Gd3ZrO (space group P-4m2), -4.5% uniaxial strain along [001] by hybrid DFT (HSE06) → magnetic moment 0.00 μB/atom
orthorhombic InMn₂Hf₃ (space group Cmmm), in the Hf₃Ti₂In lattice by hybrid DFT (HSE06) → magnetic moment 1.03 μB/atom
tetragonal Pt₈Co (space group I4/mmm) by hybrid DFT (HSE06) → magnetic moment 0.57 μB/atom
trigonal PbAl₂Fe₃ (space group P3̄m1) by WC → magnetic moment 0.17 μB/atom
triclinic MoN₂F₄ (space group P1̄), under an applied pressure of 4 GPa by rVV10 → magnetic moment 0.29 μB/atom
L12 PtFe₃ (space group Pm3̄m), (111) in-plane biaxial strain of +1.5% by hybrid DFT (HSE06) → magnetic moment 2.43 μB/atom [observed: unstrained PtFe3 (Cu3Au (L1_2) type, ordered, Pm-3m): saturation moment per atom = 2.2 μB (extrapolated to 0 K, magnetization)]
orthorhombic Pt₅V (space group Cmmm), in the TiPt₅ lattice by AM05 → magnetic moment 0.11 μB/atom
tetragonal GaCoGe (space group P4/nmm) by DFT (LDA) → magnetic moment 0.06 μB/atom
Gd2Si2O7 (space group C2/m), at 20 GPa by DD-r²SCANH → magnetic moment 1.27 μB/atom
L12 Pt₃Cr (space group Pm3̄m) by SCAN+rVV10 → magnetic moment 0.76 μB/atom [observed: net moment = 0.63 μB/atom (from the magnetisation, on an annealed alloy)]
cubic AuRh₃ (space group Pm3̄m) by DFT (PBEsol) (remark: doubtful: two programs disagree under PBEsol) → magnetic moment 0.09 μB/atom
Zr2CrN (space group P-3m1) by rMGGAC → magnetic moment 0.00 μB/atom
antiperovskite Mn₄N, under an applied pressure of 3 GPa by AM05 (remark: doubtful) → magnetic moment 0.31 μB/atom [observed: Mn4N (Pm-3m) at ambient pressure: saturation moment per atom = 0.22 μB]
trigonal Mn₂SrF₆ (space group P3̄1m) by BEEF-vdW → magnetic moment 1.11 μB/atom
Co3CuAl2 (space group P4mm), +3% biaxial strain in the (001) plane by DFT (r2SCAN) → magnetic moment 0.69 μB/atom
tetragonal PtMn₂W (space group P4/mmm), ε_[110] = +1.6%, uniaxial by PBEsol+SOC → magnetic moment 0.49 μB/atom
tetragonal Tl₂VF₄ (space group I4/mmm), (001) in-plane biaxial strain of +0.8% by DFT (r2SCAN) → magnetic moment 0.43 μB/atom
monoclinic ZnAuNi₂ (space group C2/m) by hybrid DFT (HSE06) (remark: doubtful: the cell isn't fully relaxed) → magnetic moment 0.38 μB/atom
orthorhombic NiCo₄ (space group Immm), ε_biax = +2.4% in the (100) plane, all other strains zero by MS0 → magnetic moment 1.57 μB/atom
cubic Ru₂Gd (space group Fd3̄m) by LDA (VWN) (remark: not the ground state) → magnetic moment 0.00 μB/atom [observed: Ru2Gd (phase not stated): saturation moment per atom = 2.12 μB]
cubic Fe₃MnCo₄ (space group Im3̄m) by DFT (r2SCAN) → magnetic moment 2.36 μB/atom
tetragonal NiMn₂Si (space group P4/mmm) by PBEsol+SOC → magnetic moment 0.95 μB/atom
Mn2Co (space group P-3m1) by DFT (PBEsol) (remark: doubtful) → magnetic moment 1.59 μB/atom
corundum V2O3 (space group R-3c), -3% biaxial strain in the (10-10) plane by PBEsol+SOC → magnetic moment 0.42 μB/atom
VAu (space group P4/nmm), at 4 GPa by r²SCAN+SOC → magnetic moment 0.43 μB/atom
triclinic CuSeO₃ (space group P1̄) by rVV10 (remark: not the ground state) → magnetic moment 0.20 μB/atom [observed: CuSeO3 (Pnma): saturation moment per atom = 0.14 μB (powder, magnetometry)]
rhombohedral FeLu₂KO₆ (space group R3̄) by hybrid DFT (HSE06) → magnetic moment 0.30 μB/atom
tetragonal Mn₂YGe₂ (space group I4/mmm) by r²SCAN+SOC → magnetic moment 1.48 μB/atom
orthorhombic Ni₄PtPdFe₂B₄ (space group Amm2) by hybrid DFT (HSE06) → magnetic moment 0.52 μB/atom
orthorhombic AlCo₃Mn₂ (space group Cmmm), (100) in-plane biaxial strain of +2.25% by hybrid DFT (HSE06) → magnetic moment 2.11 μB/atom
MnGaSn (space group I4mm) by WC (remark: not the ground state) → magnetic moment 0.46 μB/atom
tetragonal GaFe₇ (space group I4/mmm), (110) in-plane biaxial strain of +3% by hybrid DFT (HSE06) → magnetic moment 2.54 μB/atom